Calculated properties

orthorhombic YBO3 (No. 63)
functional: DD-RSH-CAM with spin-orbit coupling
computed Eg^dir − Eg (DD-RSH-CAM): 0.03 eV

trigonal BaMg2P2 (No. 164)
functional: r2SCAN+rVV10
calculated density: 3.31 g cm⁻³
ΔE vs. competing phases: -120 meV/atom
crystal binding energy relative to isolated atoms: 3.73 eV atom⁻¹

monoclinic Mg2ZrO4 (No. 12)
functional: HSE06
ω_max(Γ) in HSE06 without LO-TO splitting: 728 cm⁻¹
HSE06 Raman efficiency of the most intense line above 50 cm⁻¹: 25.5 10⁻⁹ per cm and steradian
total Raman scattering efficiency above 50 cm⁻¹ (HSE06, LO modes excluded): 82.0 10⁻⁹ per cm and steradian
strongest-peak-to-total Raman area ratio A_peak/A_total (HSE06): 31 %
ω of the strongest Raman mode in HSE06: 407 cm⁻¹

cubic CaMg3O4 (No. 221)
functional: r2SCAN
ΔHf: -2.88 eV atom⁻¹

monoclinic PbY2Si2Se8 (No. 9)
functional: r2SCAN, of the electrons alone, at long wavelengths
birefringence: 0.078
refraction index: 2.720

Zn2Sn2Sb3P (C2)
functional: G₀W₀@r2SCAN
onset energy of fast electron-initiated impact ionization (G0W0): 4.04 eV
one-shot GW band gap adopted for the impact-ionization rate calculation: 0.57 eV
G0W0 onset of fast hole-initiated impact ionisation: 3.5 eV
one-shot GW lifetime of electrons 15 eV above the bottom of the conduction band: 0.48 fs

BaAgGa6 (P4/mmm), (110) surface
functional: r2SCAN
vacuum work function: 3.65 eV

monoclinic Cu2CdSiTeS3 (No. 8)
functional: strained cells' levels (r2SCAN, without spin-orbit coupling)
hole deformation potential Ξh: 1.4 eV

powellite (CaMoO4), (101) face
functional: r2SCAN
γ_surf: 0.67 J m-2

cubic Sr3ZnO (No. 221)
functional: r2SCAN, with independent particles
optical constant k of the film at 248 nm: 1.27
film refractive index at 248 nm: 1.28

TmMoO4Cl (C2/m), (110) surface
functional: r2SCAN
γ_surf: 0.49 J m-2

tetragonal Hg3BeS4 (No. 121)
functional: r2SCAN
r2SCAN-BTE phonon thermal conductivity at room temperature, maximised over all directions: 0.65 W/m-K

cubic BaVO3 (No. 221)
functional: r2SCAN, for the best-conducting or the mean polarisation
first plasmon energy Ep (best-conducting or mean polarisation): 1.23 eV

tetragonal NiGeO4 (No. 109), temperature: 300
functional: HSE06
remark: metallic, and in good metals electrons carry most of the heat; the lattice part leaves out scattering by electrons, so may be too high
c-axis κl at room temperature obtained by solving the BTE at the HSE06 level: 48.39 W/m-K

Ag2O3 (Fdd2), temperature: 300
functional: HSE06
c-axis κl at room temperature obtained by solving the BTE at the HSE06 level: 16.53 W/m-K

orthorhombic Cu2GeTe2S (No. 44)
functional: r2SCAN+rVV10
shear modulus: 26 GPa
Young's modulus E: 69 GPa

monoclinic CuMn3Br8 (No. 12)
functional: r2SCAN+rVV10
remark: the magnetic order is undecided
net spin moment: 0.49 μB per atom

TlIBr (I4/mmm)
functional: r2SCAN+rVV10
net spin moment: 0.00 μB per atom

D0a NbNi3
functional: r2SCAN
calculated density: 9.29 g cm⁻³
ΔE vs. competing phases: -79 meV/atom
crystal binding energy relative to isolated atoms: 5.36 eV atom⁻¹
total density of states (TDOS) at EF: 0.63 per eV per atom

triclinic Fe14O15 (No. 2)
functional: r2SCAN+U
net spin moment: 0.00 μB per atom

tetragonal Ca3Ga2Ge2SiO12 (No. 142), (101) face
functional: r2SCAN
γ_surf: 1.57 J m-2

Sr3Cu4Sb4 (C2/m)
functional: Ziman's formula (on r2SCAN's electron-phonon coupling, with PBEsol's spin-orbit correction)
temperature coefficient of the phonon-limited resistivity at room temperature (r2SCAN, with any spin-orbit correction): 0.346 % per K

orthorhombic Ti2VO5 (No. 63)
functional: r2SCAN+U
ΔHf: -3.02 eV atom⁻¹

Mg2Si (Fm-3m)
functional: r2SCANh
high-frequency dielectric constant: 12.11
frequency of the lowest Γ-point optical mode: 266 cm⁻¹
highest Γ-point phonon frequency including LO–TO splitting: 358 cm⁻¹
experiment: electronic permittivity = 13.3 (300 K, quoted from Madelung's handbook)